First-principles data

r2SCAN+rVV10 predicts that ScAlO$_{3}$ (scandium aluminate) (R32) has an electron band mass of 1.97 m₀.
SCAN gives SbVSe4 (P-6m2) (spins alternating (0001) planes) an electronic density of states near the Fermi level (within about 0.4 eV) of 0.388 states/eV per atom and a largest on-site spin moment of 1.262 μ_B.
HSE06 predicts that CdHg5S6 (Pm) has a calculated E$_{g}$ of 0.6 eV.
PBE gives Co (cobalt) (Fm$\bar{3}$m) an elastic modulus C$_{12}$ of 170.6 GPa, an elastic modulus C$_{44}$ of 144.6 GPa and a largest on-site spin moment of 1.738 μ_B. In experiments on it, the C12 is 160 GPa (298 K) and the C44 is 92 GPa (298 K). In experiments on Co (cubic close-packed (fcc), nanocrystalline, Fm-3m), the ordered moment is 1.8 μB (film, 21.6 nm, for Co, 300 K, SQUID magnetometry).
SevenNet-l3i5 (machine-learned potential) gives Sb$_{2}$Ga$_{2}$P$_{3}$Cl$_{3}$ (Pmm2) (remark: without LO-TO splitting) a top zone-centre optical mode of 333 cm-1.
MACE-MPA-0 (machine-learned potential) predicts that CsCl-type HgLu has an aggregate compressional wave velocity V$_{P}$ of 2.936 km s⁻¹, an isotropic aggregate V$_{S}$ of 1.525 km s⁻¹ and a θ$_{D}$^el of 175.5 K.
PBEsol gives CuZnNi$_{2}$ (Fm$\bar{3}$m) a K$_{0}$ of 184 GPa.
PBE gives TiAl (titanium aluminide) (P$\bar{6}$m2) an average volume per atom of 17 Å³/atom.
SevenNet-0 (machine-learned potential) gives tetragonal SmMn₂AlAs (I4mm) a min. optical phonon freq. at Γ (imag. as negative) of 103.5 cm-1.
PBE+D3(BJ) predicts that ReMo$_{3}$S$_{6}$Se$_{2}$ (P3m1) ((0001) plane strained biaxially by +1.5%) has an electronic density of states near the Fermi level (within about 0.4 eV) of 0.283 states/eV per atom, a ΔE vs. the undeformed cell of 5.118 meV per atom and a ⟨σ$_{∥}$⟩ (tension positive) of 3.125 GPa.
LDA predicts that SnGeBi$_{2}$Te$_{5}$ (R3m) ((0001) plane strained biaxially by -0.5%) has a ΔE vs. the undeformed cell of 0.385 meV per atom and a ⟨σ$_{∥}$⟩ (tension positive) of -0.395 GPa.
PBE predicts that silicon-XII ((0001) plane strained biaxially by +2%) has a lattice constant a of 9.629 Å, a lattice constant c of 5.603 Å, a calculated density of 2.488 g/cm3, an average nearest-neighbor distance ⟨d$_{NN}$⟩ of 2.382 Å, a shortest Si–neighbor distance in the first coordination shell of 2.370 Å and a d$_{max}$ from Si to its first coordination shell of 2.430 Å. Experimentally, unstrained Si (α) has a density of 2.33 g/cm³ (298 K).